Calculated properties

crystal, symmetry, system, method, result, measured
Ca2NCl, R-3m, -1% uniaxial strain along [0001], DFT (PBEsol), cell length a 3.620 Å; unit-cell edge length c 19.39 Å; D_calc 2.934 g/cm3; average nearest-neighbor distance ⟨dNN⟩ 2.539 Å; shortest Cl–neighbor distance in the first coordination shell 2.906 Å; distance from chlorine to the furthest atom in its first coordination sphere 2.906 Å, "unstrained Ca2NCl (R-3m): a = 3.666, c = 19.711 Å"
Mg4SiGe, R-3m, -, DFT (PBE), cell length a 4.517 Å; unit-cell edge length c 22.10 Å; D_calc 2.524 g/cm3; average nearest-neighbor distance ⟨dNN⟩ 2.759 Å; shortest Ge–neighbor distance in the first coordination shell 2.769 Å; distance from germanium to the furthest atom in its first coordination sphere 2.773 Å, -
BiSbSe2Te, R3m, -, PBE+D3(BJ), cell length a 4.171 Å; unit-cell edge length c 28.76 Å; D_calc 7.086 g/cm3; average nearest-neighbor distance ⟨dNN⟩ 2.907 Å; shortest Sb–neighbor distance in the first coordination shell 2.824 Å; distance from antimony to the furthest atom in its first coordination sphere 3.138 Å, "a = 4.16, c = 29.41 Å (powder XRD of crushed crystals)"
KScHf2O6 (potassium scandium hafnium oxide), Amm2, under 2.5 GPa pressure, DFT (r2SCAN), cell length a 8.107 Å; b-axis lattice constant 5.633 Å; unit-cell edge length c 5.873 Å; D_calc 6.650 g/cm3; average nearest-neighbor distance ⟨dNN⟩ 2.079 Å; shortest Sc–neighbor distance in the first coordination shell 1.972 Å, -
Mg3CdO4 (magnesium cadmium oxide), Cm, under 2 GPa pressure, DFT (PBEsol), cell length a 10.68 Å; b-axis lattice constant 3.558 Å; unit-cell edge length c 10.72 Å; D_calc 4.292 g/cm3; average nearest-neighbor distance ⟨dNN⟩ 2.047 Å; shortest Cd–neighbor distance in the first coordination shell 2.135 Å, -
CrB-type molybdenum monoboride, -, under 10 GPa pressure, DFT (r2SCAN), cell length a 3.118 Å; b-axis lattice constant 8.425 Å; unit-cell edge length c 3.056 Å; D_calc 8.835 g/cm3; average nearest-neighbor distance ⟨dNN⟩ 2.064 Å; shortest B–neighbor distance in the first coordination shell 1.830 Å, "MoB (Cmcm): a = 3.142, b = 8.496, c = 3.072 Å (on the paper's own axes); MoB (β, Cmcm) at ambient pressure: density 8.4 g/cm³"
CaCu5-type lanthanum pentanickel, P6/mmm, "(0001) biaxial strain, ε = +0.5%", DFT (PBEsol), cell length a 4.939 Å; unit-cell edge length c 3.904 Å; D_calc 8.707 g/cm3; average nearest-neighbor distance ⟨dNN⟩ 2.489 Å; shortest La–neighbor distance in the first coordination shell 2.851 Å; distance from lanthanum to the furthest atom in its first coordination sphere 3.148 Å, "unstrained LaNi5 (CaCu5 type, P6/mmm): a = 5.016, c = 3.983 Å (powder, refined composition La0.98Ni5.03, neutron diffraction); unstrained LaNi5 (P6/mmm): density 8.3 g/cm³ (298 K, as-cast)"
HgCo5O6 (mercury cobalt oxide), P3m1, under 8 GPa pressure, DFT (PBE), cell length a 3.088 Å; unit-cell edge length c 16.91 Å; D_calc 7.032 g/cm3; average nearest-neighbor distance ⟨dNN⟩ 1.914 Å; average distance from the Hg site to its 4 nearest neighbors 2.418 Å, -